Relaxed structures from a DFT study of interstitial Al in ZnS (F-43m)

They can include metastable forms and reference structures, such as a clean host or a free molecule. Learned potentials proposed many of the starting structures, and made any amorphous part.

A periodic cell (AlS27Zn27, charge -1), relaxed in HSE06:
55
Lattice="-8.0852 0 8.0852 0 8.0852 8.0852 -8.0852 8.0852 0" pbc="T T T"
Zn -5.604 5.54 0.068
Zn -0.133 2.709 2.624
Zn -7.997 5.494 2.568
Zn -2.776 5.389 2.675
S -4.108 4.039 4.034
S -6.759 6.776 4.021
S -9.497 9.436 4.024
Zn -8.106 8.146 5.349
Zn -5.621 10.583 5.298
Zn -2.744 2.716 5.382
Zn -5.447 5.399 5.376
Zn -0.073 5.366 5.362
Zn -2.761 8.016 5.361
Zn -13.479 8.06 5.453
Zn -9.339 4.8 5.802
S -6.847 4.06 6.716
S -4.099 6.711 6.745
S -9.461 12.102 6.744
S -9.329 6.897 6.808
S -6.834 9.357 6.805
S -12.17 9.457 6.752
Zn -10.515 3.328 7.394
Zn -5.46 2.714 8.075
Zn -2.732 5.374 8.065
Zn -5.362 8.13 8.144
Zn -0.15 8.138 8.07
Zn -10.774 8.18 8.132
Zn -8.066 5.521 8.227
Zn -8.172 10.731 8.159
S -9.507 4.093 9.376
S -12.165 6.745 9.375
S -14.913 9.438 9.398
S -3.973 9.448 9.389
S -12.197 12.136 9.378
S -6.755 12.107 9.416
S -9.503 14.826 9.428
S -6.683 6.765 9.527
S -9.546 9.496 9.528
Zn -13.526 8.076 10.697
Zn -8.163 8.128 10.727
Zn -5.354 10.734 10.688
Zn -2.788 8.091 10.782
Zn -13.455 13.455 10.841
Zn -11.203 11.25 11.308
S -8.973 11.919 11.808
S -9.478 6.713 12.085
S -12.24 9.293 12.129
S -6.622 9.3 12.055
S -14.929 12.09 12.079
S -12.11 14.778 12.287
Al -11.702 12.669 13.234
Zn -7.963 10.547 13.383
S -9.495 9.415 14.716
S -14.968 14.874 14.802
S -12.758 11.915 15.069

A periodic cell (AlS27Zn27, charge +3), relaxed in DD-RSH-CAM with forces of up to 0.15 eV/Å left:
55
Lattice="-8.0852 0 8.0852 0 8.0852 8.0852 -8.0852 8.0852 0" pbc="T T T"
Zn -2.741 0.197 2.626
Zn -0.11 2.692 2.653
Zn -7.928 5.393 2.691
Zn -2.782 5.385 2.691
Zn -5.446 8.053 2.687
S -4.114 4.037 4.036
S -6.788 6.763 4.081
S -9.49 9.442 4.056
Zn -2.775 2.717 5.364
Zn -5.443 5.38 5.365
Zn -0.104 5.42 5.386
Zn -8.164 8.088 5.394
Zn -2.77 8.07 5.372
Zn -5.475 10.762 5.401
Zn -5.532 0.091 5.477
Zn -8.069 2.61 5.471
Zn -10.847 5.337 5.574
S -6.802 4.064 6.741
S -9.496 6.742 6.748
S -4.156 6.762 6.715
S -12.157 9.427 6.743
S -6.833 9.431 6.729
S -9.49 12.105 6.72
Zn -2.739 5.451 7.887
Zn -8.054 0.087 7.99
Zn -5.534 2.613 7.999
Zn -8.198 5.355 8.086
Zn -10.856 8.06 8.112
Zn -5.481 8.101 8.058
Zn -8.159 10.776 8.078
Zn -2.776 10.785 8.085
Zn -5.449 13.474 8.107
S -9.529 4.035 9.428
S -12.198 6.724 9.431
S -9.492 9.419 9.42
S -4.16 9.444 9.394
S -6.79 12.086 9.404
S -9.481 14.822 9.426
S -6.795 6.69 9.466
S -14.879 9.428 9.457
S -12.254 12.185 9.496
Al -5.595 5.367 10.779
Zn -8.191 8.08 10.809
Zn -10.835 10.592 10.838
Zn -5.446 10.798 10.784
Zn -10.746 13.472 10.78
S -12.263 14.742 12.046
S -9.521 6.724 12.119
S -6.801 9.419 12.101
S -14.894 12.145 12.091
S -9.477 12.117 12.136
S -12.241 9.403 12.154
S -9.527 9.419 14.819
S -12.243 12.091 14.84
S -14.877 14.791 14.813

A periodic cell (AlS27Zn27, charge +2, net moment 1 μB), relaxed in DD-RSH-CAM:
55
Lattice="-8.0852 0 8.0852 0 8.0852 8.0852 -8.0852 8.0852 0" pbc="T T T"
Zn -2.821 5.465 2.659
S -4.114 4.074 4
S -6.829 6.776 3.979
S -9.512 9.48 3.994
Zn -2.762 2.743 5.35
Zn -0.095 5.409 5.349
Zn -5.454 5.466 5.293
Zn -2.816 8.105 5.298
Zn -8.131 8.175 5.304
Zn -5.525 10.779 5.313
Al -10.714 5.27 5.484
S -6.835 4.071 6.678
S -9.507 6.815 6.692
S -4.114 6.756 6.68
S -6.803 9.442 6.722
S -12.203 9.481 6.686
S -9.502 12.145 6.697
Zn -9.205 3.746 6.995
Zn -2.764 5.411 8.018
Zn -5.449 8.093 8.02
Zn -0.065 8.115 8.049
Zn -8.163 10.81 8.036
Zn -5.467 2.712 8.05
Zn -10.893 8.176 8.069
Zn -5.534 13.539 8.071
Zn -8.037 5.672 8.158
Zn -3.03 10.687 8.183
S -9.52 4.07 9.365
S -12.219 6.775 9.368
S -9.477 9.443 9.397
S -14.906 9.464 9.377
S -6.804 12.12 9.398
S -12.203 12.156 9.365
S -9.515 14.849 9.361
S -6.682 6.795 9.517
S -4.156 9.318 9.521
Zn -8.146 2.712 10.731
Zn -13.557 8.123 10.725
Zn -8.179 8.093 10.749
Zn -10.887 10.779 10.673
Zn -8.13 13.542 10.666
Zn -5.449 10.822 10.751
Zn -13.466 13.433 10.818
Zn -10.784 16.11 10.822
S -6.68 9.318 12.043
S -9.495 12.148 12.026
S -9.518 6.756 12.085
S -12.216 9.477 12.069
S -14.917 12.156 12.082
S -12.036 14.676 12.253
Zn -8.019 10.684 13.17
Zn -13.465 16.112 13.503
S -9.517 9.477 14.769
S -12.256 12.15 14.788
S -14.923 14.846 14.77

A periodic cell (AlS27Zn27, charge +1), relaxed in DD-RSH-CAM:
55
Lattice="-8.0852 0 8.0852 0 8.0852 8.0852 -8.0852 8.0852 0" pbc="T T T"
Zn -2.812 5.458 2.655
S -4.118 4.072 3.994
S -6.824 6.782 3.975
S -9.518 9.486 3.983
Zn -2.766 2.742 5.347
Zn -0.094 5.413 5.347
Zn -5.456 5.459 5.299
Zn -8.128 8.197 5.299
Zn -5.538 10.787 5.324
Al -10.594 5.161 5.603
S -6.804 4.07 6.66
S -4.116 6.762 6.679
S -9.504 6.936 6.694
S -6.796 9.435 6.728
S -12.214 9.487 6.682
S -9.497 12.14 6.702
Zn -9.236 3.744 6.965
Zn -5.478 2.731 8.034
Zn -2.767 5.413 8.02
Zn -5.454 8.082 8.042
Zn -8.157 10.8 8.045
Zn -8.096 5.674 8.097
Zn -10.899 8.197 8.071
Zn -5.555 13.546 8.077
Zn -3.052 10.721 8.161
S -9.537 4.067 9.396
S -12.223 6.782 9.374
S -9.473 9.434 9.406
S -14.906 9.475 9.377
S -6.797 12.112 9.403
S -12.21 12.159 9.362
S -9.518 14.86 9.354
S -6.698 6.752 9.501
S -4.137 9.305 9.523
Zn -8.122 13.549 10.642
Zn -8.163 2.729 10.722
Zn -13.555 8.136 10.729
Zn -8.156 8.083 10.745
Zn -10.879 10.787 10.661
Zn -5.447 10.796 10.752
Zn -13.44 13.449 10.846
Zn -10.798 16.074 10.856
S -9.466 12.145 11.916
S -9.52 6.763 12.083
S -6.676 9.307 12.063
S -12.215 9.49 12.071
S -14.921 12.159 12.076
S -11.979 14.613 12.31
Zn -8.041 10.723 13.146
Zn -10.893 8.117 13.391
Zn -13.43 16.077 13.489
S -9.516 9.447 14.768
S -12.364 12.144 14.818
S -14.929 14.858 14.768
Zn -8.157 8.129 16.127

A periodic cell (AlS27Zn27, net moment 1 μB), relaxed in DD-RSH-CAM:
55
Lattice="-8.0852 0 8.0852 0 8.0852 8.0852 -8.0852 8.0852 0" pbc="T T T"
Zn -0.114 2.714 2.603
Zn -2.777 5.415 2.645
Zn -5.486 8.082 2.626
S -4.093 4.065 4.028
S -6.825 6.745 3.976
S -9.477 9.452 4.017
Zn -5.478 5.419 5.337
Zn -0.087 5.385 5.35
Zn -2.796 8.045 5.319
Zn -8.106 8.12 5.34
Zn -5.565 10.716 5.27
Zn -2.743 2.715 5.368
Zn -9.524 4.759 6.637
S -6.888 4.121 6.708
S -4.132 6.735 6.708
S -6.78 9.403 6.732
S -12.181 9.46 6.72
S -9.477 12.119 6.728
S -9.161 6.991 7.039
Zn -5.522 2.707 8.004
Zn -2.765 5.388 8.032
Zn -2.843 10.812 7.978
Zn -10.864 8.118 8.09
Zn -5.379 8.15 8.091
Zn -8.133 10.758 8.069
Zn -5.598 13.568 8.098
Zn -7.813 5.612 8.397
S -9.49 4.124 9.318
S -12.236 12.122 9.33
S -9.52 14.871 9.339
S -12.219 6.739 9.377
S -14.927 9.437 9.369
S -9.474 9.403 9.419
S -6.79 12.104 9.41
S -4.023 9.447 9.471
S -6.499 6.851 9.699
Zn -10.934 10.717 10.638
Zn -8.103 13.564 10.606
Zn -8.11 8.149 10.814
Zn -5.428 10.796 10.762
Zn -10.806 16.131 10.813
Zn -13.327 13.395 10.953
S -9.361 12.021 11.713
S -9.49 6.738 12.068
S -12.226 9.389 12.061
S -14.948 12.127 12.052
S -6.717 9.439 12.164
S -11.957 14.729 12.329
Al -11.216 12.616 13.08
Zn -8.209 10.791 13.342
Zn -13.468 16.13 13.482
S -9.565 9.45 14.715
S -14.947 14.869 14.759
S -12.577 12.026 14.923
Zn -8.211 8.153 16.072

A periodic cell (AlS27Zn27, charge -1), relaxed in DD-RSH-CAM with forces of up to 0.13 eV/Å left:
55
Lattice="-8.0852 0 8.0852 0 8.0852 8.0852 -8.0852 8.0852 0" pbc="T T T"
Zn -5.609 5.553 0.061
Zn -0.14 2.71 2.618
Zn -8.001 5.496 2.571
Zn -2.78 5.384 2.679
S -4.115 4.041 4.042
S -6.764 6.782 4.025
S -9.495 9.439 4.025
Zn -5.623 10.577 5.285
Zn -2.742 2.717 5.382
Zn -5.458 5.396 5.38
Zn -0.067 5.36 5.358
Zn -2.759 8.004 5.362
Zn -8.114 8.144 5.357
Zn -13.466 8.049 5.458
Zn -9.324 4.816 5.784
S -6.873 4.064 6.711
S -4.103 6.706 6.745
S -9.456 12.103 6.743
S -9.339 6.904 6.829
S -6.839 9.359 6.811
S -12.179 9.471 6.753
Zn -10.541 3.314 7.407
Zn -5.475 2.723 8.071
Zn -2.732 5.369 8.063
Zn -5.351 8.139 8.141
Zn -0.162 8.144 8.074
Zn -10.784 8.194 8.138
Zn -8.055 5.535 8.244
Zn -8.175 10.735 8.168
S -9.509 4.103 9.37
S -12.161 6.741 9.371
S -14.917 9.439 9.398
S -3.943 9.47 9.367
S -12.2 12.136 9.373
S -6.753 12.116 9.415
S -9.508 14.824 9.429
S -6.663 6.78 9.545
S -9.568 9.516 9.548
Zn -13.528 8.069 10.689
Zn -8.167 8.136 10.731
Zn -5.343 10.739 10.676
Zn -2.791 8.092 10.783
Zn -13.433 13.452 10.86
Zn -11.178 11.208 11.279
S -8.966 11.9 11.799
S -6.596 9.291 12.045
S -9.474 6.709 12.083
S -12.241 9.275 12.128
S -14.932 12.089 12.069
S -12.072 14.768 12.312
Al -11.703 12.647 13.236
Zn -7.955 10.527 13.375
S -9.501 9.417 14.71
S -14.981 14.886 14.797
S -12.778 11.92 15.059

A periodic cell (AlS27Zn27, charge +2, atomic moments summing to 0.6 μB), relaxed in r2SCAN:
55
Lattice="-8.0852 0 8.0852 0 8.0852 8.0852 -8.0852 8.0852 0" pbc="T T T"
Zn -2.681 0.139 2.61
Zn -8.094 5.517 2.594
Zn -5.404 2.795 2.652
S -4.065 4.111 4.001
S -6.763 6.802 3.987
S -9.451 9.49 4.026
Zn -2.725 2.782 5.335
Zn -5.411 5.464 5.325
Zn -8.089 8.153 5.325
Zn -5.452 0.147 5.386
Zn -8.1 2.75 5.363
Zn -10.698 5.717 5.468
Zn -5.648 10.754 5.454
S -6.763 4.117 6.677
S -4.075 6.81 6.668
S -12.122 9.494 6.705
S -9.456 12.172 6.703
S -9.338 6.847 6.81
S -6.786 9.396 6.798
Zn -5.45 2.741 7.979
Zn -10.782 2.753 8.045
Zn -2.689 5.511 7.972
Zn -8.091 10.878 8.047
Zn -8.037 5.405 8.115
Zn -13.56 5.523 8.053
Zn -5.346 8.096 8.11
Zn -10.823 8.15 8.058
S -12.133 12.189 9.315
S -9.472 4.115 9.389
S -12.163 6.804 9.387
S -9.341 9.39 9.353
S -14.863 9.517 9.373
S -4.067 9.521 9.389
S -6.759 12.205 9.389
S -9.471 14.906 9.37
S -6.619 6.67 9.535
Zn -10.685 10.744 10.489
Zn -8.173 2.735 10.7
Zn -10.826 5.459 10.736
Zn -13.553 8.144 10.683
Zn -8.039 8.096 10.81
Al -13.364 13.405 10.878
S -9.479 6.802 12.072
S -12.155 9.497 12.071
S -6.755 9.523 12.08
S -14.927 12.187 12.103
S -9.45 12.198 12.081
S -12.143 14.965 12.094
Zn -11.82 11.879 12.398
Zn -10.785 8.149 13.44
Zn -8.186 5.505 13.47
S -9.467 9.505 14.767
S -12.153 12.204 14.785
S -14.868 14.908 14.759
Zn -8.121 8.174 16.113

A periodic cell (AlS27Zn27, atomic moments summing to 0.4 μB), relaxed in r2SCAN with forces of up to 0.12 eV/Å left:
55
Lattice="-8.0852 0 8.0852 0 8.0852 8.0852 -8.0852 8.0852 0" pbc="T T T"
Zn -8.009 5.536 2.551
Zn -5.442 2.725 2.724
Zn -10.699 7.978 2.833
S -4.047 4.102 3.996
S -6.69 6.831 3.969
S -9.431 9.546 3.991
Al -9.967 5.848 4.965
Zn -8.108 2.821 5.29
Zn -5.356 5.495 5.324
Zn -8.027 8.239 5.278
Zn -5.38 0.018 5.397
Zn -2.699 2.781 5.352
Zn -10.121 4.15 6.614
S -6.732 4.156 6.64
S -4.043 6.814 6.709
S -12.172 9.538 6.69
S -6.722 9.462 6.733
S -9.43 12.17 6.719
S -9.337 7.151 6.835
Zn -8.099 0.102 8.018
Zn -5.442 2.814 8.005
Zn -8.134 5.495 7.973
Zn -2.691 5.459 8.033
Zn -13.519 5.47 8.105
Zn -5.44 8.087 8.089
Zn -10.864 8.278 8.102
Zn -8.074 10.83 8.062
Zn -2.894 10.574 8.346
S -9.427 14.908 9.345
S -9.499 4.082 9.365
S -6.756 6.719 9.444
S -12.139 6.827 9.386
S -14.834 9.522 9.362
S -9.415 9.477 9.418
S -12.159 12.206 9.359
S -6.717 12.153 9.413
S -4.127 9.252 9.64
Zn -10.846 10.806 10.635
Zn -8.093 2.786 10.713
Zn -10.815 5.473 10.732
Zn -13.472 8.191 10.717
Zn -8.095 8.118 10.76
Zn -13.455 13.504 10.8
S -9.298 12.067 11.733
S -9.459 6.782 12.104
S -6.753 9.432 12.149
S -12.132 9.517 12.077
S -14.841 12.167 12.113
S -12.07 14.719 12.273
Zn -10.807 8.163 13.424
Zn -13.513 10.8 13.446
Zn -8.105 5.443 13.452
S -9.502 9.543 14.804
S -14.845 14.872 14.806
S -12.376 11.91 15.089
